NaHS [I4/m] by PBEsol (remark: without LO-TO splitting) -> highest optical phonon frequency at Γ 2301 1/cm
Sc6RuP2 [P-62m] by PBEsol+DMFT -> largest paramagnetic-state d-shell local moment at long times 0.057 μB, largest instantaneous d-electron local moment 1.477 μB, m*/m_band 1.008
Mg₂As₂S₄BrCl [#8] by PBEsol -> lowest zone-center optical phonon frequency (negative if imaginary) 49.19 1/cm, ⟨ε_∞⟩ 7.330, static refractive index n(0) averaged over directions 2.707
InNbO₄ (indium niobium oxide) [#216] by PBEsol -> static dielectric constant 4.1
ordered Si₀.₅Ge₀.₅ [#156], +1.5% (0001) biaxial strain by PET-MAD-S 1.6 (machine-learned potential) (remark: without LO-TO splitting) -> highest optical phonon frequency at Γ 408 1/cm [measured: Si0.5Ge0.5 (diamond-type random alloy, Fd-3m): highest zone-centre phonon = 490 cm⁻¹ (film, 300 K, Raman scattering)]
Al₂GaInSbAs₃ [#8] by r2SCAN -> calculated E_g 0.00 eV
CdZn2Se3 [P3m1], at 3 GPa by PBEsol -> calculated E_g 0.84 eV
GaAlBaB₂O₇ [#146] by r²SCAN+D3(BJ) (remark: doubtful: it includes the strain energy of another functional's geometry) -> BaGa₂B₂O₇–BaAl₂B₂O₇ mixing energy (R32 endmembers as reference) -2.210 meV atom⁻¹
La₂Al₂Te (lanthanum aluminum telluride) [#166] by PBEsol -> stiffness matrix element C33 82.26 GPa, stiffness matrix element C44 54.28 GPa, ν (Hill average) 0.232, aggregate compressional wave velocity V_P 4.661 km/s, shear sound speed (polycrystalline) 2.755 km/s, Debye characteristic temperature from elastic data 299.9 K
SrMgAl₂Ge₂ (strontium magnesium aluminum germanide) [#164] by PBEsol -> ρλ product along [001] 40.23 10⁻¹⁶ Ω m²
LiBaInSb₂ (lithium barium indium antimonide) [#119] by HSE06 -> calculated E_g 0.49 eV
Cd7S5Se2 [R3m] by r2SCAN -> formation energy -0.80 eV/atom
ordered ZnS₀.₂Se₀.₈ [#139] by HSE06 -> calculated E_g 0.00 eV [measured: ZnS0.2Se0.8 (P63mc): band gap = 2.84 eV (nanostructure, UV-vis absorption edge)]
MgO (magnesium oxide), ε_[111] = +1%, uniaxial by PBEsol (remark: without LO-TO splitting) -> highest optical phonon frequency at Γ 380 1/cm [measured: unstrained MgO (rocksalt, Fm-3m): highest zone-centre phonon = 396.5 cm⁻¹ (single crystal, 295 K, infrared reflectance)]
PbV₂O₆ (lead vanadium oxide) [#162] by SevenNet-l3i5 (machine-learned potential) -> volume per atom 13.3 Å³/atom
BaAg2O2 [I41/amd] by vdW-DF-cx -> calculated E_g 1.85 eV
Ca₂HgSi (calcium mercury silicide) [#225] by HISS+SOC -> K_0 44 GPa
intermetallic Zn₂PdNi [#123] by HISS (remark: without LO-TO splitting) -> highest optical phonon frequency at Γ 243 1/cm
ordered SnS₁.₅Se₀.₅ [#12] by r²SCAN+D3(BJ) -> volumetric mass density 4.721 g/cm3, average nearest-neighbor distance 2.581 Å, length of lattice vector a 16.15 Å, lattice parameter b 3.703 Å, unit cell dimension c 12.45 Å, β (conventional cell) 128.8 deg
Ti₄S₂Se₅Te [#156] by rVV10 -> lowest zone-center optical phonon frequency (negative if imaginary) 19.28 1/cm
RhPt2Zn [P4/mmm] by r2SCAN -> density of states N(E) averaged over approximately E_F ± 0.2 eV 0.732 states/eV per atom, average Fermi velocity 4.613 10⁵ m/s, Drude plasma energy ħω_p averaged over directions 6.483 eV, free-carrier plasma energy in the ab plane 6.665 eV, c-axis Drude plasma frequency 6.103 eV, mean ρ_0 × λ over crystal directions 7.430 10⁻¹⁶ Ω m²
intermetallic Pd₂ZnAl [#123], constrained to the Pd₂AuAl lattice by PBEsol+SOC -> density of states N(E) averaged over approximately E_F ± 0.2 eV 0.412 states/eV per atom, average Fermi velocity 6.824 10⁵ m/s
LaLu3N2Se2F2 [Cm], -1% biaxial strain in the (010) plane by PET-MAD-S 1.6 (machine-learned potential) -> volume per atom 18.6 Å³/atom
CsKOsO₄ (cesium potassium osmium oxide) [#82] by SCAN+rVV10 -> volume per atom 24.8 Å³/atom
PdKRbBr₂Cl₂ [#10] by PBEsol (remark: doubtful) -> static dielectric constant 5.4
tetragonal SiS₂ [#122] by PBEsol -> lowest zone-center optical phonon frequency (negative if imaginary) 114.5 1/cm, ⟨ε_∞⟩ 5.508, static refractive index n(0) averaged over directions 2.347, optical anisotropy Δn (n_e − n_o) 0.026
Al₃PAsSb [#21] by PBEsol (remark: doubtful) -> static dielectric constant 12.1
CdBeSeTe [#25] by PBEsol (remark: doubtful) -> static dielectric constant 10.8
intermetallic Rh₅Pb₃ [#65] by LDA -> density of states N(E) averaged over approximately E_F ± 0.2 eV 0.635 states/eV per atom
Zr₆CO₂ [#162] by r2SCAN (remark: doubtful) -> e-ph resistivity at 300 K (I ∥ ab) 145.6 micro-ohm cm, phonon-induced electrical resistivity in the c direction at 300 K 132.1 micro-ohm cm, electron-phonon coupling strength λ 0.992, electron mean free path at 300 K 1.390 nm
In₂Ti₂O₇ (indium titanium oxide) [#12] by r²SCAN+D3(BJ)-ATM -> ⟨ε_∞⟩ 4.177, static refractive index n(0) averaged over directions 2.044
C15 Ir₂Y [#227] by r2SCAN -> lowest zone-center optical phonon frequency (negative if imaginary) 55.54 1/cm